formula	symmetry	system	functional	remark	result	experiment
C49 TiSi2	Cmcm	interstitial As	DFT (r2SCAN)	-	change in cell volume induced by one extra arsenic atom 31.1 Å³; Δμ_tot of the cell upon incorporation of a single As atom 0.00 Bohr magnetons	-
LiVN₂	Pna2₁	-	DFT (r2SCAN)	-	hydrogenic donor binding energy 62.1 meV; orbit radius of a donor electron in the hydrogenic model 5.3 Å; static dielectric constant for point-charge screening 21.3	-
RbEuAsSe₃	P2₁/c	-	r2SCAN+rVV10	the magnetic order is undecided	net spin moment 1.2 μB/atom	-
Ti₅RuNb₁₈O₃₆	P1	-	r2SCAN+U	-	mean atomic volume 13 A^3/atom	-
HfSbH	P6̄m2	-	DFT (r2SCAN)	-	density 10.45 g cm⁻³; energy relative to competing phases -82 meV atom⁻¹; cohesive energy E_c 4.34 eV/atom	-
(110)-oriented AgBiW₂O₈ surface	C2/m	-	HSE06, as a correction to r2SCAN	about 1.0 eV less on a face of like energy	electron affinity χ calculated with HSE06 3.41 eV; ionisation energy calculated with HSE06 7.38 eV	-
Sc₆MoO₁₂	R3̄	-	TASK	-	theoretical TASK band gap indirectness (E_dir − E_g) 0.11 eV	-
Tl₃BiTe	P2₁/m	neutral Te monovacancy	r2SCAN+rVV10	-	total magnetic moment difference (cell with one vacancy minus perfect cell) 0.00 Bohr magnetons	-
(100)-oriented Co₈Pt surface	Cmcm	-	r2SCAN+rVV10	-	surface formation energy 2.8 J/m²	-
BaTiN2	P4/nmm	-	a learned potential, harmonic, on a structure that the potential relaxed and DFT didn't	-	lowest zone-center optical phonon frequency (MLIP, imaginary shown as negative) 84 1/cm; maximum phonon frequency at Γ from a machine-learned interatomic potential (no NAC) 797 1/cm; lowest phonon frequency at cell-doubling wavevectors from a machine-learning potential (negative if imaginary) 47 1/cm; MLIP minimum phonon frequency ω_min (negative if imaginary, otherwise 0) 0 1/cm; maximum phonon frequency (machine-learning potential) 819 1/cm; MLIP-predicted mean phonon wavenumber 333 1/cm	-
Ti3GaC	Cmcm	-	DFT-PBEsol	-	density 5.44 g cm⁻³; energy relative to competing phases -43 meV atom⁻¹; DOS(E_F) 0.69 per eV per atom	-
CuMgInTe₃	Cm	-	hybrid DFT (HSE06)	-	theoretical band gap 1.4 eV	-
As₂Te₂S	P2₁/c	-	r2SCANh	-	heat of formation -0.1 eV/atom	-
Hf2Te3	R-3	(2-1-16) surface	DFT (r2SCAN)	-	WF 3.9 eV	-
(001)-oriented LaFeO₃ perovskite surface	Pnma	-	DFT (r2SCAN)	-	surface formation energy 1.2 J/m²	-
WZ InAs	-	-	hybrid DFT (HSE06)	-	theoretical band gap 0.5 eV	InAs (wurtzite, P63mc): band gap = 0.48 eV (nanostructure, 10 K, polarized photocurrent spectroscopy)